## Pt6PbCaO8 in Pm-3, No. 200
PBEsol results
energy of formation: -0.87 eV per atom

## Cr2MnO4 in F-43m, No. 216, -2% (001) biaxial strain
PBEsol results
volume: 10.3 Å³ per atom
observed: unstrained Cr2MnO4 (Fd-3m): volume = 10.72 Å³/atom (diffraction)

## AlGa5P6 in R3, No. 146
r2SCAN+rVV10 results
remark: doubtful
mean electron mass: 0.33 electron masses

## NbZr2O6 in P-3m1, No. 164
LDA results
density of states within about 0.2 eV of the Fermi level: 0.662 states/eV per atom

## MoIrSe4, 2D sheet
PBEsol results
electron affinity: 4.40 eV

## GaAuTe2 in P3m1, No. 156, -2% (0001) biaxial strain
optB88-vdW results
density of states within about 0.2 eV of the Fermi level: 0.416 states/eV per atom
energy relative to the unstrained cell: 6.716 meV/atom
mean in-plane stress, positive in tension: -1.471 GPa

## ZnKAs in F-43m, No. 216
PBEsol results
remark: doubtful: the cell is unstable against strain in DFT
elastic constant C11: 70.21 GPa
elastic constant C12: 16.03 GPa
elastic constant C44: -21.06 GPa

## SnF2Br2 in Cmmm, +2.4% biaxial strain in the (010) plane
r2SCAN+D3(BJ) results
lattice constant a: 4.278 Å
lattice constant b: 15.72 Å
lattice constant c: 4.275 Å
density: 3.657 g/cm³
mean distance to the nearest neighbour: 2.257 Å
shortest distance from Sn to its first shell of neighbours: 2.137 Å

## ordered InAl0.5Ga0.5O3 in R3, No. 146, +1.2% (0001) biaxial strain
PET-OMAD-S+D3(BJ) (machine-learned potential) results
energy relative to the unstrained cell: 3.883 meV/atom
mean in-plane stress, positive in tension: 4.798 GPa

## Pd2EuGe2 in P4/nmm, No. 129, -0.75% (110) biaxial strain
PBE results
net moment: 1.38 μB per atom

## In3SbP2 in I-4m2, No. 119, -1% (110) biaxial strain
PBE results
lattice constant a: 4.398 Å
lattice constant c: 18.21 Å
density: 4.979 g/cm³
mean distance to the nearest neighbour: 2.643 Å
shortest distance from P to its first shell of neighbours: 2.610 Å
longest distance from P to its first shell of neighbours: 2.613 Å

## TiHgCO in P3m1, No. 156, using the HgZrCO cell parameters
PBEsol results
remark: without LO-TO splitting
top optical phonon: 688 cm⁻¹

## ReO3-type WO3, uniaxially strained by +1.2% along [111]
PBEsol results
energy relative to the unstrained cell: 1.107 meV/atom
uniaxial stress, positive in tension: 2.294 GPa

## Ti4Al2CN in P-3m1, -0.5% biaxial strain in the (0001) plane
PBEsol results
density of states within about 0.2 eV of the Fermi level: 0.438 states/eV per atom
energy relative to the unstrained cell: 0.635 meV/atom
mean in-plane stress, positive in tension: -1.571 GPa

## LiHf2 in I4/mmm, No. 139, using the Hf2Ag cell parameters
MACE-MPA-0 (machine-learned potential) results
lowest optical phonon at the zone centre (negative if imaginary): 105.6 cm⁻¹

## NiCu2O3 in P42/mmc, No. 131
PBE results
bulk modulus: 155 GPa

## zinc-blende Si0.5Ge0.5 in F-43m, No. 216
MACE-MPA-0 (machine-learned potential) results
transverse speed of sound in a polycrystal: 3.337 km/s
elastic Debye temperature: 395.9 K

## PtCo in Pm-3m, No. 221, using the CoFe cell parameters
PBEsol results
remark: doubtful
mean Fermi velocity: 2.750 10⁵ m/s

## tetragonal perovskite TiBaO3, under an applied pressure of 5 GPa
PBE results
lowest optical phonon at the zone centre (negative if imaginary): -121.4 cm⁻¹

## MnO in I-4m2, No. 119, under biaxial strain of +1.5% in the (001) plane, other dimensions fixed
rigid-ion Morse (force field) results
mean in-plane stress, positive in tension: 2.915 GPa

## Sn8AuCo in C222, No. 21
PET-OMat-S (machine-learned potential) results
remark: without LO-TO splitting
top optical phonon: 184 cm⁻¹

## SbY3O6 in R3, No. 146
HSE06@PBE results
computed smallest direct gap: 4.118 eV

## AlSc3O6 in R3, +1.5% uniaxial strain along [0001]
PET-MAD-S 1.6 (machine-learned potential) results
energy relative to the unstrained cell: 1.797 meV/atom
uniaxial stress, positive in tension: 3.503 GPa

## Au in Fm-3m, No. 225
PBE+D3 results
bulk modulus: 159 GPa
observed: bulk modulus = 165 GPa (typical value)